First-principles data

PBE+D3(BJ) gives WSnS₄ (space group P-6m2) (+2.4% biaxial strain in the (0001) plane) a relative change in the (0001) interplanar spacing of -0.858 %. PBE gives Sn₂GeSeTe₂ (space group P-3m1) (+0.8% biaxial strain in the (0001) plane) an average volume per atom of 29.9 Å³/atom. LDA predicts that Ga3AlN2As2 (space group Cmm2) (+1% biaxial strain in the (001) plane, other dimensions held) has a near-Fermi-level density of states (DOS, window half-width ≈ 0.2 eV) of 0.126 states/eV per atom. PBE+D3(BJ) predicts that 1T-PtSe2 (space group P-3m1) (+1% uniaxial strain along [0001]) has an average volume per atom of 19.9 Å³/atom. Experiment gives unstrained PtSe2 (P-3m1) a volume of 20.18 Å³/atom (diffraction).